DFT results

With DFT (LDA), we obtain for t-elemental selenium (+2% (0001) biaxial strain) a mean atomic volume of 23.5 Å3/atom. In the lab, unstrained Se (P3221) shows a volume of 27.10 Å³/atom (diffraction).
Calculations on simple cubic elemental tin with DFT (LDA) yield a mean atomic volume of 27.0 Å3/atom. In the lab, Sn (I41/amd) shows a volume of 27.05 Å³/atom (diffraction).
With MACE-MPA-0 (machine-learned potential), we obtain for Cu4NbTi (F-43m) a mean atomic volume of 13.9 Å3/atom.
With DFT (LDA), we obtain for SbNbS4 (P-6m2) a mean atomic volume of 19.4 Å3/atom.
With PET-OMat-S (machine-learned potential), we obtain for Zn5Se4Te (I-4m2) a mean atomic volume of 24.8 Å3/atom.
Calculations on Sn2STe (P4/mmm) with SevenNet-l3i5 (machine-learned potential) yield a mean atomic volume of 28.8 Å3/atom.
Calculations on Ge3Sn (R3m) with DFT-PBE yield a mean atomic volume of 27.0 Å3/atom.
With DFT-PBE, we obtain for Fe3Co2Ni (P-3m1) a mean atomic volume of 11.5 Å3/atom.
Calculations on Mg2ZrTiO6 (P4/mmm) (at 5 GPa) with CHGNet 0.3.0 (machine-learned potential) yield a mean atomic volume of 12.3 Å3/atom.
Calculations on Ru3LaGeSi (P-6c2) with SevenNet-l3i5 (machine-learned potential) (remark: doubtful) yield a mean atomic volume of 17.5 Å3/atom.
Calculations on t-hafnium dioxide with DFT-PBEsol yield a mean atomic volume of 10.7 Å3/atom. Experimentally, HfO2 (P21/c) has a volume of 11.53 Å³/atom (diffraction).
Calculations on Al2NiRu (P4/mmm) (+1% (110) biaxial strain) with DFT-PBEsol yield a mean atomic volume of 12.7 Å3/atom.
With PBE+D3(BJ), we obtain for WS2 (tungsten disulphide) (P63/mmc) (+4.5% uniaxial strain parallel to [1-100]) a mean atomic volume of 17.9 Å3/atom. Experimentally, unstrained WS2 (P63/mmc) has a volume of 17.68 Å³/atom (diffraction).
With PET-OMAD-S (machine-learned potential), we obtain for orthorhombic LaBCO (+1.5% (001) biaxial strain) a mean atomic volume of 13.8 Å3/atom.
Calculations on PtCoFe (Imm2) (-1% uniaxial strain parallel to [010]) with EAM (force field) yield a mean atomic volume of 12.1 Å3/atom.
Calculations on In2Ge2O5 (P-3m1) with r2SCAN+rVV10 yield a mean atomic volume of 13.3 Å3/atom.
Calculations on Ni2InGe (Fm-3m) with DFT-PBE yield a mean atomic volume of 14.4 Å3/atom.
With LAK, we obtain for HfNiPb (F-43m) a mean atomic volume of 20.4 Å3/atom.
With DFT-PBEsol, we obtain for Mo5W3 (C2/m) a mean atomic volume of 15.5 Å3/atom.
Calculations on TlCuO2 (P63/mmc) with SevenNet-0 (machine-learned potential) yield a mean atomic volume of 15.9 Å3/atom.
With DFT-PBE, we obtain for AuNaTe (P63/mmc) (+0.5% uniaxial strain parallel to [0001]) a mean atomic volume of 27.8 Å3/atom. When unstrained AuNaTe (P63/mmc) is measured, the volume is 25.54 Å³/atom (diffraction).
Calculations on Ti6ZrN7 (C2/m) (+1.6% (001) biaxial strain) with DFT-PBEsol yield a mean atomic volume of 9.9 Å3/atom.
With PET-OMat-S (machine-learned potential), we obtain for Ga6CuPt (P-6m2) a mean atomic volume of 17.6 Å3/atom.
Calculations on MoReS2Se2 (P-6m2) (+0.5% biaxial strain in the (0001) plane) with rev-vdW-DF2 yield a mean atomic volume of 18.8 Å3/atom.